Computed values

| Crystal | Symmetry | experiment | Functional | Formation energy [eV per atom] |
|---|---|---|---|---|
| spinel ZnCr2S4 | Fd-3m | - | GGA-PBE | -0.78 |
| InO₃H₃ | #148 | InO3H3 (Im-3): formation enthalpy -895 kJ/mol (298 K) | vdW-DF-cx | -1.28 |
| Hg2SO4 | P2/c | formation enthalpy -743.1 kJ/mol (monoclinic, 298 K) | revPBE+D3 | -0.90 |
| K₂AgVS₄ (potassium silver vanadium sulfide) | #70 | - | vdW-DF2 | -1.12 |
| C14 Laves phase Cr₂Ti | - | - | GGA-PBE | -0.09 |
| chalcopyrite SnZnP₂ | - | formation enthalpy -86.6 kJ/mol | B3LYP | -0.29 |
| antifluorite Na₂Se | - | formation enthalpy -343 kJ/mol (reaction calorimetry in liquid ammonia) | LAK | -1.26 |
| defect chalcopyrite Ga₂HgS₄ | #82 | - | r2SCAN+rVV10 | -0.68 |